## Ta5 Ti2 in I4/mmm, (100) surface plane, 8.2 Å thick film
SevenNet-l3i5 (machine-learned potential) results
surface energy σ: 2.0 J m-2

## Bi2AsS2 in C2/m, (010) surface, 8.1 Å film
PBEsol results
conduction band minimum below the vacuum level: 4.9 eV

## VB3 in R-3m, (11-20) surface, 7.3 Å film
TASK results
E_vac − EF: 4.5 eV

## Ni2 Se1 Te2 in P-1
r²SCAN results
cell volume per atom: 21 Å3/atom

## B1 Ti2 in C2/m
HISS results
calculated energy gap: 0.0 eV

## Al3 P2 Sb1 in Imm2
DSH results
calculated maximum gap around the Fermi energy: 1.486 eV
calculated occupied-unoccupied gap: 1.486 eV

## Ag3 Au1 Rh2 Zn6 in I4mm
PET-OMAD-S (machine-learned potential) results
cell volume per atom: 14 Å3/atom

## Cr1 Li1 O4 Rb1 in P63
GW (G₀W₀@r2SCAN) results
calculated maximum gap around the Fermi energy: 6.104 eV
calculated occupied-unoccupied gap: 6.104 eV

## Bi3 La6 Sb1 Te2 in C2/m, neutral tellurium monovacancy, 36 atoms per supercell, pure elements as reference
HSE06 results
remark: doubtful: it includes the strain energy of another functional's geometry
ΔEf: 4.5 eV

## As1 Cu2 Ga1 Se4 in I-42m, (100) surface plane, 8.5 Å thick film
r2SCAN+D3(BJ)+SOC results
remark: doubtful: it includes the strain energy of another functional's geometry
surface energy σ: 0.7 J m-2

## Bi1 In3 Se6 in P21/m
BEEF-vdW results
calculated maximum gap around the Fermi energy: 1.157 eV
calculated occupied-unoccupied gap: 1.157 eV

## Ag1 Ti12 Zn3 in P4/mmm, gold substituting for zinc (site 2 of 2), 1 in every 6 substituted
HSE06 results
substitutional energy: -0.7 eV

## Hg1 Se2 Te1 Zn2 in P3m1, neutral selenium-on-mercury antisite defect, 24 atoms per supercell, pure elements as reference
r²SCAN results
ΔEf: 1.9 eV

## As2 Nb3 P1 in Imm2, neutral niobium monovacancy (site 2 of 4), cell size N_atoms = 36
r2SCAN+SOC results
density of states within about 0.4 eV of the Fermi energy: 0.429 states/eV per atom

## Al1 Sb1 Te3 in P21/m, (010) surface plane, 8.1 Å thick film
SCAN results
remark: doubtful: it includes the strain energy of another functional's geometry
surface energy σ: 0.1 J m-2

## Se1 Te2 Y3 in I4/mmm, (110) surface plane, 8.9 Å thick film
r²SCAN results
density of states within about 0.2 eV of the Fermi energy: 0.524 states/eV per atom

## Al1 Fe1 Mn1 Mo1 in P4mm
vdW-DF-cx results
density of states within about 0.4 eV of the Fermi energy: 0.625 states/eV per atom

## Co4PdNi in P-6m2, (11-20) surface, 6.3 Å film
WC results
remark: doubtful: it includes the strain energy of another functional's geometry
surface energy σ: 2.8 J m-2

## Al2 In1 P3 in Cc
PET-OMAD-S (machine-learned potential) results
elastic Debye temperature θD: 395.6 K

## Au2 Ba1 In1 Sn1 in P4/nmm, (110) surface plane, 9.8 Å thick film
HSE06 results
E_vac − EF: 3.7 eV

## ScMnRh2 in Fm-3m
PBEsol results
cell volume per atom: 15 Å3/atom

## Al2 Ge1 Mn1 in Cmcm, (001) surface plane, 7.9 Å thick film
HSE12 results
total magnetic moment per atom: 0.7 μB per atom

## Ge2 La1 Pd1 Si1, slab model of the (100) surface, approximately 11 Å thick, indexed in the unit cell of the ordered structure
rev-vdW-DF2 results
density of states within about 0.2 eV of the Fermi energy: 0.402 states/eV per atom

## Bi1 In1 Se3 in Pnma, (100) surface plane, 9.8 Å thick film
r²SCAN results
calculated energy gap: 1.1 eV
observed: Bi1 In1 Se3 (alloy, R-3m): band gap = 0.85 eV (film, optical)

## RhPd4Ni4 in I4/mmm
r²SCAN results
compression modulus: 196 GPa

## CuSn2, (001) film, about 12 Å thick
HSE12 results
calculated energy gap: 0.0 eV

## D019 MoIr3, iron substituting for iridium, 1 in every 18 substituted
r²SCAN results
cell parameter a: 5.490 Å
c lattice constant: 4.380 Å
⟨d⟩ from the doped site to its 12 NNs: 2.707 Å
per-atom volume change ΔV/V0: -0.567 %

## Hf1 Sb1 Ti2 in Cmcm
PET-MAD-S 1.6 (machine-learned potential) results
remark: without LO-TO splitting
highest phonon wavenumber at q = 0 (without LO–TO splitting): 276 cm⁻¹

## Co7Pd4Ni3 in P3m1, Zn substituting for Co (site 1 of 7), 14.3% Zn
PBEsol results
density of states within about 0.4 eV of the Fermi energy: 1.180 states/eV per atom
spin polarisation near the Fermi level: -58.49 %
net spin magnetic moment per cell: 13.24 Bohr magnetons
largest local magnetic moment (spin contribution): 1.857 Bohr magnetons

## ErPdGa in Pnma, (001) surface, 3.8 Å film
PBEsol results
remark: doubtful: differences from other cells or methods may come from unequal k-meshes, smearings or other settings
spin polarisation near the Fermi level: -80.19 %

## La2Lu2Te2SeS in P2/m
r2SCAN+SOC results
remark: doubtful: it includes the strain energy of another functional's geometry
formation energy: -1.8 eV per atom

## La2 Nb1 O8 Ta1 in C2, neutral oxygen monovacancy (site 2 of 4), cell size N_atoms = 24
AM05 results
calculated maximum gap around the Fermi energy: 2.577 eV
calculated occupied-unoccupied gap: 0.862 eV